Simulation summary

crystal & space group & case & theory & result & expt. \\
\hline
InAlO$_3$ & #161 & - & DFT-PBEsol & lattice constant a 5.150 Å; lattice constant c 13.34 Å; density 6.172 g/cm³; mean distance to the nearest neighbour 1.935 Å & - \\
WSnSe$_4$ & #10 & - & rev-vdW-DF2 & lattice constant a 5.798 Å; lattice constant b 3.587 Å; lattice constant c 6.929 Å; density 7.137 g/cm³; mean distance to the nearest neighbour 2.580 Å; β of the conventional cell 93.12 ° & - \\
HfTaSe$_4$ & #10 & - & PBE+D3(BJ) & lattice constant a 6.078 Å; lattice constant b 3.561 Å; lattice constant c 6.193 Å; density 8.366 g/cm³; mean distance to the nearest neighbour 2.613 Å; β of the conventional cell 90.10 ° & - \\
SnGeSSe & #6 & +2% biaxial strain in the (001) plane & rev-vdW-DF2 & lattice constant a 9.013 Å; lattice constant b 4.022 Å; lattice constant c 10.98 Å; density 5.046 g/cm³; mean distance to the nearest neighbour 2.584 Å; shortest distance from Se to its first shell of neighbours 2.581 Å & - \\
Zn$_3$MgO$_4$ & #6 & - & DFT-r2SCAN & lattice constant a 5.572 Å; lattice constant b 3.229 Å; lattice constant c 10.70 Å; density 4.987 g/cm³; mean distance to the nearest neighbour 1.968 Å; β of the conventional cell 100.2 ° & - \\
Co$_4$Fe$_3$ & #166 & - & DFT (LDA) & lattice constant a 2.383 Å; lattice constant c 40.94 Å; density 9.982 g/cm³; mean distance to the nearest neighbour 2.372 Å; shortest distance from Fe to its first shell of neighbours 2.364 Å; longest distance from Fe to its first shell of neighbours 2.391 Å & - \\
Ni$_3$CoSi$_8$ & #166 & +1% uniaxial strain along [100] & DFT (LDA) & lattice constant a 3.795 Å; lattice constant c 36.83 Å; density 5.024 g/cm³; mean distance to the nearest neighbour 2.287 Å; shortest distance from Si to its first shell of neighbours 2.252 Å; longest distance from Si to its first shell of neighbours 2.676 Å & - \\
dyscrasite (Ag$_3$Sb) & #25 & - & DFT-r2SCAN & lattice constant a 3.234 Å; lattice constant b 4.709 Å; lattice constant c 5.177 Å; density 9.379 g/cm³; mean distance to the nearest neighbour 2.918 Å; shortest distance from Sb to its first shell of neighbours 2.953 Å & a = 3.008, b = 4.828, c = 5.214 Å (on the paper's own axes), density = 9.74 g/cm³ (dyscrasite) \\
Mo$_3$NbN$_4$ & #187 & +0.5% biaxial strain in the (0001) plane & DFT-PBE & lattice constant a 2.894 Å; lattice constant c 22.84 Å; density 8.758 g/cm³; mean distance to the nearest neighbour 2.193 Å; shortest distance from Mo to its first shell of neighbours 2.187 Å; longest distance from Mo to its first shell of neighbours 2.192 Å & - \\
Ti$_2$PbBaO$_6$ & #99 & - & DFT-r2SCAN & lattice constant a 3.953 Å; density 7.031 g/cm³; mean distance to the nearest neighbour 2.074 Å & - \\
Ba3SiO & Pm-3m & - & DFT-PBE & lattice constant a 5.399 Å; density 4.812 g/cm³; mean distance to the nearest neighbour 2.923 Å & - \\
GeSi$_3$ & #160 & +3% biaxial strain in the (0001) plane & DFT-PBE & lattice constant a 4.037 Å; lattice constant c 18.98 Å; density 2.916 g/cm³; mean distance to the nearest neighbour 2.404 Å; shortest distance from Si to its first shell of neighbours 2.370 Å; longest distance from Si to its first shell of neighbours 2.461 Å & - \\
Fe$_3$Y & #166 & +1.5% uniaxial strain along [0001] & DFT-r2SCAN & lattice constant a 5.174 Å; lattice constant c 24.73 Å; density 6.686 g/cm³; mean distance to the nearest neighbour 2.614 Å; shortest distance from Y to its first shell of neighbours 2.987 Å; longest distance from Y to its first shell of neighbours 3.511 Å & unstrained Fe3Y (PuNi3 type, R-3m): a = 5.133, c = 24.6 Å \\
AlGa$_2$N$_3$ & #9 & -2% biaxial strain in the (001) plane & DFT-PBE & lattice constant a 5.400 Å; lattice constant b 9.352 Å; lattice constant c 5.537 Å; density 5.236 g/cm³; mean distance to the nearest neighbour 1.899 Å; shortest distance from Al to its first shell of neighbours 1.875 Å & - \\
YBiIn2O6 & P-3m1 & - & DFT-PBEsol & lattice constant a 3.671 Å; lattice constant c 12.51 Å; density 7.093 g/cm³; mean distance to the nearest neighbour 2.158 Å; shortest distance from In to its first shell of neighbours 2.097 Å; longest distance from In to its first shell of neighbours 2.123 Å & - \\
MnFe2Ni9 & P4/mmm & +0.8% biaxial strain in the (001) plane & DFT-PBEsol & lattice constant a 3.524 Å; lattice constant c 10.38 Å; density 8.950 g/cm³; mean distance to the nearest neighbour 2.459 Å; shortest distance from Mn to its first shell of neighbours 2.492 Å; longest distance from Mn to its first shell of neighbours 2.492 Å & - \\